Crystal; Symmetry; System; Functional; Remark; Volume [Å³ per atom]; observed
Sn3Si3C4Ge2; Cm; biaxial ε∥ = +1.6%, (001) plane; MACE-MPA-0 (machine-learned potential); -; 17.0; -
bcc tin; Im-3m; -; GFN1-xTB (tight binding); -; 19.7; Sn (I41/amd): volume 27.05 Å³/atom (diffraction)
ZnLa2PbO6 (zinc lanthanum lead oxide); R-3; -; DFT-r2SCAN; -; 13.7; -
Nb4S6TeSe; Pm; -; r²SCAN+D3(BJ); -; 20.6; -
C4H12Br4CuN2; C2/c; at 9 GPa; HSE06+D3; -; 9.3; -
CuPtF6 (copper platinum fluoride); P-1; -; DFT-PBEsol; -; 12.3; volume 12.28 Å³/atom (diffraction)
NaCuC2 (sodium copper carbide); P4/mmm; -; DFT-r2SCAN; -; 17.0; -
Cd4ZnS5 (cadmium zinc sulfide); I-4m2; biaxial ε∥ = -2.4%, (001) plane; Stillinger-Weber (force field); -; 23.0; -
Fe3Ni4Si; I4/mmm; -; DFT-r2SCAN; -; 11.1; -
Mo2TaVSe8; Pmm2; -; HSE06+D3(BJ); doubtful; 19.2; -
SiH4; C2/c; at 6 GPa; vdW-DF3-opt1; -; 8.1; -
intermetallic Mn3Ir2PdNi6; Pmm2; -; PET-OMat-S (machine-learned potential); -; 12.3; -
Ba2BiVN4; P4mm; -; DFT-PBEsol; -; 17.6; -
Ni3B2 (nickel boride); Immm; -; DFT-r2SCAN; -; 8.4; -
SrEuAg2Cu2Ge4; C222; -; DFT-PBEsol; -; 19.0; -
Y2P (yttrium phosphide); P4/nmm; -; DFT (LDA); -; 21.9; -
TiPdNi4; F-43m; -1.2% uniaxial strain along [001]; vdW-DF2; -; 13.2; -
BaCrO4; I41/a; -0.5% uniaxial strain along [100]; DFT-PBEsol; -; 15.3; unstrained BaCrO4 (Pnma): volume 15.38 Å³/atom (diffraction)
Hf4N; Cmce; -; MACE-MPA-0 (machine-learned potential); -; 18.5; -
Zr6CN5; C2/m; uniaxially strained by -2% along [010]; SevenNet-0 (machine-learned potential); -; 12.4; -
CsNa2TaSe3O; Cm; at 2 GPa; DFT-PBEsol; -; 25.8; -
arsenic trifluoride (AsF3); Fm-3m; -; BLYP+D3; -; 10.7; -
In3GaAl3P7 (indium gallium aluminum phosphide); R3m; biaxial ε∥ = +1%, (0001) plane; DFT-HSE06; -; 22.9; -
Mg2SeTe; Cm; Cm order; DFT-PBEsol; -; 29.6; -